crystal & symmetry & case & lab value & functional & remark & result \\
\hline
GeSi5N8 & I-4 & - & - & GFN1-xTB (tight binding) & doubtful & hole conductivity effective mass (directional harmonic mean) 2.354 m_e \\
Li2BC2 & I4/mmm & - & - & PET-OMAD-S (machine-learned potential) & - & C11 26.58 GPa; C12 111.5 GPa; C13 18.83 GPa; C33 262.6 GPa; C44 6.57 GPa \\
NiFe4 & Fmmm & +2% biaxial strain in the (001) plane & - & EAM (force field) & - & average volume per atom 12.0 A^3/atom \\
Ga2AsBi & P-4m2 & - & - & PBE & - & lattice parameter a 4.304 Å; unit cell dimension c 6.138 Å; density ρ 6.183 g/cc; average nearest-neighbor distance ⟨dNN⟩ 2.602 Å; minimum first-shell distance around Bi 2.734 Å; maximum first-shell Bi–neighbour separation r_max 2.734 Å \\
FeCa2SbO6 & P4/mmm & - & - & SevenNet-0 (machine-learned potential) & - & average volume per atom 12.5 A^3/atom \\
SnGeO4 & - & sheet, +0.8% uniaxial strain along a shortest lattice vector & - & HSE06 & - & conduction band minimum below the vacuum level 5.09 eV \\
SnGeSi2O8 & Pm & -2% biaxial strain in the (001) plane & - & MACE-MPA-0 (machine-learned potential) & - & average volume per atom 9.4 A^3/atom \\
AlNaS2 & I41/amd & - & - & PBEsol & - & formation energy per atom -1.08 eV atom⁻¹ \\
gallium monosulfide & - & isolated sheet, on the lattice of GaSe & - & GLLB-SC & - & calculated lowest direct band-gap energy E_dir 2.520 eV \\
In6P3As2Sb & P-4m2 & +4.5% shear strain between [100] and [001] & - & GFN1-xTB (tight binding) & - & energy difference ΔE with respect to the unstrained lattice -0.231 meV/atom; shear stress 0.672 GPa \\
GeSi2O6 & C222 & - & - & LDA & - & calculated band gap Eg 4.49 eV \\
NiNd2O4 & I4/mmm & +1% biaxial strain in the (110) plane & - & PET-OMat-S (machine-learned potential) & - & energy difference ΔE with respect to the unstrained lattice 2.598 meV/atom; ⟨σ∥⟩ (tension positive) 2.901 GPa \\
VZrSe4 & - & sheet, +1.2% biaxial strain in its plane & - & revPBE & - & DOS near EF (about ±0.2 eV) 0.597 states/eV per atom; spin polarization ratio near the Fermi energy 84.47 %; largest atomic spin magnetic moment 1.517 μB; energy difference ΔE with respect to the unstrained lattice 2.788 meV/atom; mean in-plane 2D stress (positive = tensile) 0.824 N/m \\
CdBaS2 & R-3m & at 6 GPa & - & PBE & - & lattice parameter a 4.151 Å; unit cell dimension c 19.36 Å; density ρ 5.414 g/cc; average nearest-neighbor distance ⟨dNN⟩ 2.826 Å; average distance from the S site to its 6 nearest neighbors 2.896 Å \\
Zn5CuTe6 & P3m1 & - & - & PBEsol & - & average volume per atom 28.2 A^3/atom \\
Fe3Pd & Cmmm & - & - & LAK & - & net magnetic moment μ 2.24 Bohr magnetons per atom \\
Ge2Ga2Te5 & P-3m1 & - & - & LDA (VWN) & - & DOS near EF (about ±0.2 eV) 0.387 states/eV per atom \\
ZrNb3O8 & Cmmm & +2.4% biaxial strain in the (010) plane & - & PBEsol & doubtful: the average over energy may be far from the value at the Fermi level itself, and can even change the other way & DOS near EF (about ±0.4 eV) 0.816 states/eV per atom \\
monocalcium ferrite & Cmcm & - & - & PBEsol & - & maximum first-shell O–neighbour separation r_max 2.087 Å \\
In5GaSbBi5 & Pmm2 & - & - & r²SCAN+D3(BJ) & doubtful: the average over energy may be far from the value at the Fermi level itself, and can even change the other way & DOS near EF (about ±0.4 eV) 0.313 states/eV per atom \\
Ir2Sr3O7 & C2/m & - & - & PBE & doubtful & DOS near EF (about ±0.4 eV) 0.525 states/eV per atom \\
Mg4As2Se & P4/mmm & - & - & MACE-MPA-0 (machine-learned potential) & - & bulk modulus K 50 GPa \\
zirconium(IV) chloride & P2/c & at 6 GPa & - & LDA & - & electron effective mass 0.96 m_e \\
Sc2Ca2CAs2 & P-6m2 & +3.6% uniaxial strain along [0001] & - & PET-MAD-S 1.6 (machine-learned potential) & - & min. optical phonon freq. at Γ (imag. as negative) 68.45 cm-1 \\
hydrogen sulphide & P42nm & - & - & r²SCAN+D3(BJ) & - & calculated band gap Eg 5.09 eV \\
Cu2AgCo & Pmm2 & - & - & PBEsol & - & DOS near EF (about ±0.2 eV) 0.886 states/eV per atom; Fermi-surface average of vF 2.941 10⁵ m/s; spin polarization ratio near the Fermi energy -62.18 %; largest atomic spin magnetic moment 1.609 μB \\
hcp Y & P63/mmc & +2.4% biaxial strain in the (0001) plane & - & r2SCAN & - & DOS near EF (about ±0.2 eV) 1.838 states/eV per atom; Fermi-surface average of vF 2.899 10⁵ m/s; energy difference ΔE with respect to the unstrained lattice 10.69 meV/atom; ⟨σ∥⟩ (tension positive) 2.156 GPa \\
GaYO3 & R-3c & - & - & SevenNet-0 (machine-learned potential) & - & average volume per atom 11.4 A^3/atom \\
double perovskite tricalcium tungstate & - & - & band gap 3.6 eV (powder, diffuse reflectance) & vdW-DF-cx & - & calculated band gap Eg 3.13 eV \\
WCoPtNi & Pmmm & - & - & SevenNet-l3i5 (machine-learned potential) & - & formation energy per atom -0.16 eV atom⁻¹ \\
NbP & I41md & -3% biaxial strain in the (001) plane & - & PBEsol & - & out-of-plane strain ε⊥ for the (001) orientation 3.276 % \\
bcc vanadium metal & - & - & density 6.1 g/cm³ (at STP), a = 3.04 Å (bcc) & PBE & - & density ρ 6.244 g/cc; average nearest-neighbor distance ⟨dNN⟩ 2.601 Å; lattice parameter a 3.004 Å; average distance from the V site to its 8 nearest neighbors 2.601 Å \\